DFT results

We ran PET-MAD-S 1.6+D3(BJ) (machine-learned potential) on BaAs2H8 in C2/m (remark: doubtful: it relaxed to a cell whose proportions differ from the given one's by over 8%) and found that its cell volume per atom is 15.7 A^3/atom.
When O3-sodium cobalt oxide in R-3m (+1% uniaxial strain along [1-100]) is calculated with PBEsol, the cell volume per atom is 9.3 A^3/atom.
We ran PBEsol on molybdenum digermanide in P6_222 and found that its cell volume per atom is 14.9 A^3/atom. Measurements on MoGe2 (Pnma) find a volume of 15.65 Å³/atom (diffraction).
When hafnium titanium nitride (HfTi4N) in C2/c (+2.4% biaxial strain in the (010) plane) is calculated with PBEsol, the cell volume per atom is 15.8 A^3/atom.
We ran rigid-ion Morse (force field) on calcium titanium oxide (Ca4Ti3O10) in I4/mmm (at 20 GPa) and found that its cell volume per atom is 10.7 A^3/atom.
We ran PBEsol on intermetallic Co3Rh5 in P4/mmm and found that its cell volume per atom is 12.4 A^3/atom.
When platinum selenide (Pt2Se3) in R-3m is calculated with rev-vdW-DF2, the cell volume per atom is 20.2 A^3/atom.
We ran PBEsol on indium gallium aluminum nitride (InGa2Al4N7) in R3m and found that its cell volume per atom is 11.4 A^3/atom.
When lead cadmium tin telluride (PbCdSn2Te4) in Imma is calculated with r2SCAN, the cell volume per atom is 31.9 A^3/atom.
We ran MACE-MPA-0 (machine-learned potential) on cobalt tungsten arsenide (CoWAs2) in P6_3/mmc and found that its cell volume per atom is 15.0 A^3/atom.
We ran r2SCAN on BaLa2CuS5 in I4/mcm and found that its cell volume per atom is 23.8 A^3/atom.
We ran rev-vdW-DF2 on SbGaSe2Te in Cm and found that its cell volume per atom is 28.6 A^3/atom.
We ran r2SCAN on ordered HgBeSe0.5Te1.5 in P3m1 and found that its cell volume per atom is 27.4 A^3/atom.
We ran PBEsol on beryllium copper lead selenide (BeCu2PbSe4) in I-42m and found that its cell volume per atom is 21.8 A^3/atom.
We ran PET-OMat-S (machine-learned potential) on Rb3CoH6 in Fm-3m and found that its cell volume per atom is 15.8 A^3/atom.
We ran r2SCAN on Ag2NiSn in P4/nmm and found that its cell volume per atom is 16.6 A^3/atom.